Task: estimate the HSE06@PBE result for a sheet of ordered BiBr1.5I1.5 (uniaxial strain of +4.8% in the sheet plane, transverse to the shortest primitive vector, no Poisson relaxation).
Answer: calculated direct gap Eg,dir 3.473 eV

Q: What does PBE0@PBE give for BaHgF4 [R-3m] (at 4 GPa)?
A: The calculated direct gap Eg,dir is 5.362 eV.

Q: What does PBE give for intermetallic TaCoNi8Al2 [P4/mmm, tetragonal]?
A: The magnetic moment is 0.11 Bohr magnetons per atom.

Task: estimate the BLYP result for Sr2GeReO6 [P-3m1, trigonal] (remark: not the ground state).
Answer: calculated band gap Eg 0.00 eV

Task: estimate the PBEsol result for Sc2Al3B3N8 [Pm, monoclinic] (at 8 gigapascals).
Answer: electron effective mass 1.23 m0

Task: estimate the PBE result for intermetallic MnFePd [I4mm, tetragonal].
Answer: magnetic moment 0.00 Bohr magnetons per atom

Task: estimate the PBEsol result for ordered Zr2AlSb0.5P0.5 [Pm, monoclinic] ((001) biaxial strain, ε = +3%).
Answer: DOS within ~0.2 eV of EF 0.325 states/eV per atom, E_strain 19.49 meV atom⁻¹ and mean in-plane normal stress in the tension-positive convention 5.391 GPa

Task: estimate the GW (G₀W₀@LDA) result for Be2YN2Cl [P-6m2, hexagonal] (using the Be2ScN2Cl cell parameters).
Answer: calculated band gap Eg 2.45 eV

Task: estimate the PET-OMat-S (machine-learned potential) result for PtPb3P2 (platinum lead phosphide) [P1, triclinic].
Answer: G_VRH 15.67 GPa, Young's modulus (Voigt–Reuss–Hill average) 42.56 GPa, ν_VRH 0.358, longitudinal wave velocity of the polycrystalline aggregate 2.781 km s⁻¹, transverse sound velocity vt of the polycrystalline aggregate 1.306 km s⁻¹ and elastic-constant Debye temperature TD 146.8 K

Task: estimate the PBEsol result for ferroelectric LiTaO3 [R3c, rhombohedral] ((0001) biaxial strain, ε = +0.75%).
Answer: volume 10.6 Å³/atom
Experiment gives unstrained LiTaO3 (R3c) a volume of 10.56 Å³/atom (diffraction).

Task: estimate the PET-MAD-S 1.6 (machine-learned potential) result for Cu2ZnSnS3Se [P1, triclinic] (uniaxial strain ε = +3.6% along [010]).
Answer: E_strain 3.766 meV atom⁻¹ and uniaxial tensile stress (negative in compression) 1.711 GPa

Task: estimate the PBE result for Ag3AsS3 [R3c] (-1.2% biaxial strain in the (0001) plane).
Answer: hole effective mass (harmonic mean over directions) 0.649 m0, E_strain 0.603 meV atom⁻¹ and mean in-plane normal stress in the tension-positive convention -0.349 GPa

Task: estimate the HSE03 result for Al4PAs3 [Cm] (on the lattice of Ga4PAs3).
Answer: calculated direct gap Eg,dir 2.288 eV

Q: What does r2SCAN+rVV10 give for ordered Mg0.75Cd0.25 [Pm-3m, cubic] (using the Mg3Tm cell parameters)?
A: The DOS within ~0.2 eV of EF is 0.448 states/eV per atom, the avg. Fermi velocity vF is 11.00 10⁵ m/s, the G_VRH is 9.70 GPa, the Young's modulus (Voigt–Reuss–Hill average) is 24.87 GPa, the elastic modulus C11 is 29.08 GPa and the elastic modulus C12 is 14.01 GPa.

Q: What does PBEsol give for NbMoC2 [Pmm2] (+1% biaxial strain in the (001) plane, other dimensions held)?
A: The DOS within ~0.2 eV of EF is 0.637 states/eV per atom, the avg. Fermi velocity vF is 3.628 10⁵ m/s, the E_strain is 5.374 meV atom⁻¹ and the mean in-plane normal stress in the tension-positive convention is 7.861 GPa.

Q: What does r²SCAN give for ordered W0.5Mo0.5GeSi [Cm, monoclinic]?
A: The volume is 14.2 Å³/atom.

Q: What does LDA give for a sheet of InScSTe2 (ε_biax = +1% in plane)?
A: The E_strain is 1.768 meV atom⁻¹ and the mean in-plane 2D stress (positive = tensile) is 1.077 N/m.

Task: estimate the PBEsol result for B11 TiAu [P4/nmm, tetragonal].
Answer: resistivity–mean free path product in the basal plane 11.24 10⁻¹⁶ Ω m² and ρ0λ along c 25.83 10⁻¹⁶ Ω m²

Q: What does HSE06 give for ordered Na0.75Li0.25FeSe2 [P1, triclinic]?
A: The magnetic moment is 0.00 Bohr magnetons per atom.

Task: estimate the MACE-MPA-0 (machine-learned potential) result for Fe3Co2Ni7 [Pmm2] (remark: without LO-TO splitting).
Answer: ω_max(Γ) 262 cm^-1

Q: What does PBE+D3(BJ) give for AlIn5As6 (aluminum indium arsenide) [Cm, monoclinic] (uniaxial strain ε = +2% along [010])?
A: The volume is 27.9 Å³/atom.

Task: estimate the r²SCAN result for ZnSiN2 [R3m].
Answer: electron effective mass 0.24 m0

Q: What does PET-OMAD-S (machine-learned potential) give for ordered Zn0.75Cd0.25S0.5Se0.25Te0.25 [Cm, monoclinic] ((001) biaxial strain, ε = +1.5%)?
A: The E_strain is 3.143 meV atom⁻¹ and the mean in-plane normal stress in the tension-positive convention is 1.443 GPa.

Q: What does PET-OMat-S (machine-learned potential) give for Cu2GeTe3 [Imm2, orthorhombic]?
A: The volume is 27.5 Å³/atom.

Task: estimate the PBE result for intermetallic Co3Pd [Imm2, orthorhombic] (without spin polarization) (remark: doubtful).
Answer: DOS within ~0.4 eV of EF 2.661 states/eV per atom and energy relative to the ferromagnetically initialized state 364.7 meV per Co atom

Task: estimate the PBEsol result for Hf2ZrNbO8 [P-4m2] (-1% biaxial strain in the (110) plane) (remark: doubtful).
Answer: DOS within ~0.4 eV of EF 0.258 states/eV per atom

Task: estimate the WC result for Sc2LuAlO6 (scandium lutetium aluminum oxide) [P-6m2, hexagonal].
Answer: calculated direct gap Eg,dir 3.575 eV

Task: estimate the r2SCAN0 result for ZrGe3O8 [P2/c, monoclinic] (P2/c site ordering, fraction of unlike pairs = 25%) (remark: doubtful: it includes the strain energy of another functional's geometry).
Answer: ΔE vs. C222 order -20.66 meV atom⁻¹

Q: What does PET-OMat-S (machine-learned potential) give for InBNP [P3m1, trigonal]?
A: The bulk modulus B0 is 122 GPa.

Task: estimate the PBE result for MgSiN2 [R-3m, rhombohedral].
Answer: softest optical mode frequency at q = 0 (negative if unstable) 272.6 cm^-1

Task: estimate the PBEsol result for intermetallic Fe4Co3Ni [Cmmm, orthorhombic] (remark: doubtful).
Answer: cell length b 7.812 Å, c 3.906 Å and longest Fe bond length in the first coordination shell 2.972 Å

Q: What does r²SCAN give for intermetallic Fe2CoNi [P4/mmm, tetragonal]?
A: The magnetic moment is 2.16 Bohr magnetons per atom.